Simulation summary

Compound  Symmetry  Theory  Volume [Å^3/atom]  lab value
Ti6Bi2P (titanium bismuth phosphide)  P-62m, no. 189  r²SCAN  18  -
Y2MnF8 (yttrium manganese fluoride)  C2/m, no. 12  r2SCAN+U  12  -
TiRhCuZn intermetallic  F-43m, no. 216  r²SCAN  14  -
Sr2BiO4  Pbam  r²SCAN  16  -
Nb3PoCl7  P63mc, no. 186  r2SCAN+rVV10  25  -
ScIrZn intermetallic  Cmcm, no. 63  r²SCAN  17  -
C32H26N2O2S4  P-1, no. 2  r2SCAN+rVV10  10  -
Rb2AcNp2O7 (rubidium actinium neptunium oxide)  P21, no. 4  r2SCAN+U  18  -
AgNpO2(SeO3)  P21/c  r2SCAN+U  15  volume = 14.72 Å³/atom (193 K, diffraction)
Y2MgCu3 intermetallic  P-3m1, no. 164  r²SCAN  19  -
HoCo2In intermetallic  Pmma, no. 51  r²SCAN  18  -
TiRu5Ga4 intermetallic  P4/mmm, no. 123  r²SCAN  14  -
Ca2NiZn intermetallic  Amm2, no. 38  r²SCAN  24  -
YMg2Pt2  I4/mmm  r²SCAN  20  -
CaCu3Ga2Ru2O12  C2/m, no. 12  r2SCAN+U  10  -
MgCr2B6 (magnesium chromium boride)  Immm, no. 71  r²SCAN  9  -
C9H13Cl2N3O  P-1, no. 2  r2SCAN+rVV10  9  -
Y2MnGa10 intermetallic  I4/mmm, no. 139  r²SCAN  19  -
Sr2Rh6As5 (strontium rhodium arsenide)  I4/mmm, no. 139  r²SCAN  19  -
La5Co2Al3 intermetallic  Cmcm, no. 63  r²SCAN  25  -
CuAuAl intermetallic  C2/m, no. 12  r²SCAN  16  -
NiNSe  P21/c, no. 14  r2SCAN+rVV10  17  -
La3Ni2Pd2Si4 (lanthanum nickel palladium silicide)  Immm, no. 71  r²SCAN  19  -
C12H16Cl3N8Rh  P-1  r2SCAN+rVV10  11  -